| Formula | Space group | System | Method | Result | experiment |
|---|---|---|---|---|---|
| tetragonal Al4AsSb3 | I-42m | (001) plane strained biaxially by +2.4% | PBE+D3(BJ) | electron effective mass m* 0.16 m_e | - |
| tetragonal Sr2SnRuO6 | I4/m | - | WC | D(E) averaged from about 0.2 eV below to about 0.2 eV above E_F 0.494 states/eV per atom; spin polarization around the Fermi energy -99.73 %; maximum spin magnetic moment on a single atom 1.223 μB | - |
| monoclinic Ni4AgCuIn2 | Pm | - | PBE | volume 14.3 Å³/atom | - |
| ZrVN2 | P-3m1 | - | SevenNet-l3i5 (machine-learned potential) | heat of formation -1.11 eV atom⁻¹ | - |
| orthorhombic Ti2CN | Pmm2 | - | WC | calculated band gap 0.00 eV | - |
| HfMoN2 | P-6m2 | - | PBEsol | heat of formation -1.13 eV atom⁻¹ | - |
| rhombohedral Li2TiMoO6 | R3 | - | PBE | lowest optical phonon frequency at Γ (imaginary shown as negative) 153.1 1/cm; orientationally averaged electronic relative permittivity ε_r,∞ 5.767; long-wavelength index of refraction (isotropic average) 2.401; refractive index difference n_e − n_o -0.124 | - |
| hexagonal GaP | P-6m2 | - | r²SCAN+rVV10 | volume 23.2 Å³/atom | GaP (F-43m): volume 20.24 Å³/atom (diffraction) |
| TlAlF4 | I4/mcm | +1.5% biaxial strain in the (110) plane, other dimensions held | PET-OMat-S (machine-learned potential) | E(ε) − E(0) 2.334 meV per atom; average in-plane stress (tensile positive) 1.451 GPa | - |
| orthorhombic NbW2MoS8 | Pmm2 | (010) plane strained biaxially by +1% | PBE+D3(BJ) | D(E) averaged from about 0.4 eV below to about 0.4 eV above E_F 0.226 states/eV per atom; E(ε) − E(0) 2.900 meV per atom; average in-plane stress (tensile positive) 2.725 GPa | - |
| trigonal HgZnS2 | P3m1 | (10-10) plane strained biaxially by -0.5% | PBE | calculated band gap 0.56 eV | - |
| orthorhombic SnS | Pnma | +2.4% equibiaxial strain in (100), other strain components zero | LDA | E(ε) − E(0) 8.654 meV per atom; average in-plane stress (tensile positive) 2.327 GPa | - |
| Li6Ti2VF18 | P-3 | - | r2SCAN | total magnetic moment per atom 0.04 μ_B/atom | - |
| rhombohedral InGaSe2 | R3m | - | PET-MAD-S 1.6+D3(BJ) (machine-learned potential) | heat of formation -0.65 eV atom⁻¹ | - |
| monoclinic Mn2CrSO7 | P21 | - | r2SCAN | maximum spin magnetic moment on a single atom 4.520 μB | - |
| trigonal ScInTe3 | P3m1 | - | r²SCAN+D3(BJ) | heat of formation -0.72 eV atom⁻¹ | - |